{"compound": "Sc2PtGe", "space_group": "Fm-3m", "method": "r2SCAN, from the optical spectrum", "intraband plasma energy ħω_p [eV]": 5.09}
{"compound": "YScAl2C2O2", "space_group": "R-3m", "system": "(01-12) surface", "method": "r²SCAN", "ionization potential (IP) [eV]": 3.62}
{"compound": "TiRh2", "space_group": "Pnma", "method": "r²SCAN", "r2SCAN resistivity of a square wire of width 8 nm at 300 K, including any spin-orbit correction [μΩ cm]": 91.5, "Drude relaxation time at 300 K (r2SCAN, with any spin-orbit correction) [fs]": 14.9, "ρph(77 K) from Ziman's formula (r2SCAN, with any SOC correction) [μΩ cm]": 10.85, "ħω_p (r2SCAN, incl. any SOC correction) [eV]": 2.18, "temperature coefficient of the phonon-limited resistivity at 300 K (r2SCAN, with any spin-orbit correction) [% per K]": 0.362, "ratio of the largest to the smallest principal resistivity": 1.33}
{"compound": "GaSbSe3", "space_group": "Pnma", "method": "G₀W₀@r2SCAN, with spin-orbit coupling where it matters, at 300 K", "electron DOS effective mass (G0W0) [mₑ]": 0.51}
{"compound": "SbTeS4", "space_group": "P2/m", "method": "rev-vdW-DF2", "magnetic moment [μB/atom]": 0.00}
{"compound": "Mg4ZrPd15", "space_group": "P4/mmm", "method": "r²SCAN", "calculated Eg [eV]": 0.00}
{"compound": "titanium oxybromide", "space_group": "Pmmn", "method": "r2SCAN+D4", "B0 [GPa]": 37, "observed": "bulk modulus = 33.7 GPa (orthorhombic layered oxyhalide, ambient-pressure phase, 300 K, synchrotron x-ray powder diffraction)"}
{"compound": "(20-21)-oriented TiNbAlC surface", "space_group": "P63mc", "method": "r²SCAN", "E_surf [J/m2]": 2.28}
{"compound": "Na5Au10Ga16", "space_group": "P63/m", "method": "Meep, on r2SCAN", "wire-grid polarisation extinction ratio for 193 nm light [dB]": 9.0, "wire-grid transmission for the passed polarisation at 193 nm [%]": 23}
{"compound": "Mg2IrSn", "space_group": "P63/mmc", "method": "r²SCAN", "B0 [GPa]": 103}
{"compound": "yavapaiite-type SrGe(PO4)2", "space_group": "C2/m", "method": "r²SCAN", "E_form [eV atom⁻¹]": -2.55}
{"compound": "Ba8Sb10O27", "space_group": "R3", "method": "Meep, on r2SCAN with the gap of HSE06", "wire-grid polarisation extinction ratio for 248 nm light [dB]": 16.1, "wire-grid transmission for the passed polarisation at 248 nm [%]": 57}
{"compound": "Fe5Al2Si", "space_group": "I4/mmm", "method": "r²SCAN", "highest magnetic moment on any atom [μB]": 2.71, "magnetization [T]": 0.00, "magnitude of the spin polarization at the Fermi level [%]": 0.00, "FM stabilisation energy against the most favourable competing order [meV per magnetic atom]": -17}
{"compound": "AlB2-type TaB2", "space_group": "P6/mmm", "method": "r²SCAN", "flat-surface solar absorptance [%]": 22, "visible light transmittance of a film 10 nm thick [%]": 22.2, "−ε1/ε2 at 555 nm": 0.75, "reflectivity R(λ = 555 nm) [%]": 68, "reflectance contrast between polarisations at 555 nm [points]": 5}
{"compound": "Mn3Co4Si", "space_group": "R-3m", "method": "r²SCAN", "magnetic moment [μB/atom]": 1.62}
{"compound": "Ta3B2", "space_group": "P4/mbm", "method": "r2SCAN+rVV10", "E_form [eV atom⁻¹]": -0.76}
{"compound": "Sr3Pd2Au3", "space_group": "Cmcm", "method": "GGA-PBEsol", "E_form [eV atom⁻¹]": -0.62}
{"compound": "K4CuTeO6", "space_group": "P-1", "method": "r2SCAN+U", "E_form [eV atom⁻¹]": -1.51}
{"compound": "Ba2AsBr", "space_group": "R-3m", "method": "HSE", "calculated Eg [eV]": 1.85}
{"compound": "MgZn2N2", "space_group": "P-3m1", "method": "r²SCAN", "E_form [eV atom⁻¹]": -0.31}
{"compound": "Fe4RhGe", "space_group": "P4/mmm", "method": "r²SCAN", "B0 [GPa]": 185}
{"compound": "Hf3Ga2", "space_group": "P4/mbm", "method": "GGA-PBEsol", "D_calc [g/cm³]": 12.00, "formation energy with respect to competing phases [meV per atom]": 6, "DOS at the Fermi level [per eV per atom]": 1.04}
{"compound": "Fe5Ni3", "space_group": "Cmmm", "method": "r²SCAN", "plasma frequency anisotropy ωp,mid/ωp,max along the principal axes": 0.99, "flat-surface solar absorptance [%]": 35, "visible light transmittance of a film 10 nm thick [%]": 22, "−ε1/ε2 at 633 nm": 0.19, "reflectivity R(λ = 633 nm) [%]": 59, "reflectance contrast between polarisations at 633 nm [points]": 6}
{"compound": "Sc3Pt2In3", "space_group": "P-62m", "system": "(11-21) surface", "method": "r²SCAN", "E_surf [J/m2]": 1.22}